Simulation summary

HSE06 hybrid DFT predicts that the (110) surface of TaPtAl [F-43m] (6.4 Å film) has a calculated electronic band gap of 0.00 eV.

HSE06 hybrid DFT predicts that LaNi2Al5 [Immm] has a calculated electronic band gap of 0.00 eV.

HSE06 hybrid DFT gives the (001) surface of CrB-type SrGe [Cmcm] (14.5 Å film) a calculated electronic band gap of 0.00 eV.

HSE06 hybrid DFT predicts that the (110) surface of Co5InAl4 intermetallic [P4/mmm] (film thickness 8.0 Å) has a calculated electronic band gap of 0.00 eV.

r²SCAN+SOC gives Fe3Co2 intermetallic [I4/mmm] a calculated electronic band gap of 0.00 eV.

HSE06 hybrid DFT predicts that the (010) surface of SrHN [Pnma] (5.8 Å film) has a calculated electronic band gap of 1.55 eV.

HSEsol predicts that the (11-20) surface of NaICl2 [P63/mmc] (10.9 Å film) has a calculated electronic band gap of 2.71 eV.

r2SCAN meta-GGA gives the (010) surface of Sr2CdO3 (strontium cadmium oxide) [Immm] (film thickness 10.1 Å) a calculated electronic band gap of 2.35 eV.

HSE06 hybrid DFT predicts that the (111) surface of Cu2P (copper phosphide) [Fm-3m] (film thickness 12.5 Å) has a calculated electronic band gap of 0.00 eV.

HSE06 hybrid DFT predicts that HfAuCuIn intermetallic [F-43m] has a calculated electronic band gap of 0.00 eV.

vdW-DF-cx predicts that the silver(II) fluoride (101) surface [I4/mcm] (film thickness 6.1 Å) has a calculated electronic band gap of 0.00 eV. In experiments on bulk AgF2 (alpha-AgF2, Pbca), the band gap is 2.2 eV (ceramic, spectroscopic ellipsometry).

HSE06 hybrid DFT gives Ag2Te2S [C2/m] a calculated electronic band gap of 0.00 eV.